First-principles data

SrTiF6 in R-3m was studied in r²SCAN+U, where its mass per unit volume equals 4.00 g/cc and its energy above the lowest-energy combination of other phases equals -71 meV atom⁻¹.
Within r²SCAN+rVV10, Cu3PTe4 in No. 121 is found to have a formation energy from the elements of -0.02 eV atom⁻¹.
Na2Fe2TeSe3 in No. 5 was studied in r²SCAN, where its maximum altermagnetic spin splitting equals 0.39 eV, its mean altermagnetic spin-splitting energy ⟨ΔE⟩ equals 0.080 eV and its altermagnetic (AM) stabilisation energy ΔE = min(E_non-AM) − min(E_AM) equals 64.3 meV per magnetic atom.
UNiBi2 in P4/nmm was studied in r²SCAN, where its theoretical energy band gap equals 0.00 eV.
Sb2Te2Se in No. 166 was studied in r²SCAN+D4, where its atomic volume equals 31.0 A^3/atom.
Within HSE06, H6Si2O in No. 4 is found to have a theoretical energy band gap of 6.41 eV.
In experiments on LiIO3 (P63), the band gap is 4.0 eV (room-temperature experimental gap). alpha-lithium iodate was studied in evGW0, where its theoretical energy band gap equals 6.56 eV.
La3Yb2Sb3As in P63/mcm was studied in r²SCAN, where its largest atom-resolved magnetic moment equals 0.03 μ_B, its saturation magnetisation μ_0M_s equals 0.02 T and its modulus of the electron spin polarization P(E_F) equals 36 %.
NbReO4Br4 in C2 was studied in r²SCAN+rVV10, where its mass per unit volume equals 4.89 g/cc, its energy above the lowest-energy combination of other phases equals 37 meV atom⁻¹ and its cohesive energy equals 4.68 eV atom⁻¹.
Within r²SCAN, Li2MnTeO6 in No. 163 is found to have an atomic volume of 10.3 A^3/atom.
Within PBE, Hf3W2Co3B in No. 193 is found to have a net magnetization of 0.00 μ_B/atom.
In the lab, CuScS2 (P3m1) shows a volume of 18.40 Å³/atom (diffraction). Within r²SCAN, CuScS2 in No. 1 is found to have an atomic volume of 18.3 A^3/atom.
scandium monogermanide in No. 63 was studied in the RPA on formation and cohesion (on PBEsol's orbitals), where its energy of formation from the elements within the RPA equals -0.85 eV atom⁻¹ and its RPA cohesive energy equals 4.50 eV atom⁻¹.
Within r²SCAN, CsFeSnS3 in No. 42 is found to have a largest atom-resolved magnetic moment of 3.34 μ_B, a saturation magnetisation μ_0M_s of 0.00 T and an energy of the lowest non-ferromagnetic order relative to the ferromagnetic state of -417 meV per magnetic atom.
Cs3FeO4 in Pba2 was studied in r²SCAN+U, where its mass per unit volume equals 2.50 g/cc.
As measured, GdIr2B2 (Fddd) has a volume of 14.56 Å³/atom (diffraction). GdIr2B2 in Fddd was studied in r²SCAN, where its atomic volume equals 14.7 A^3/atom.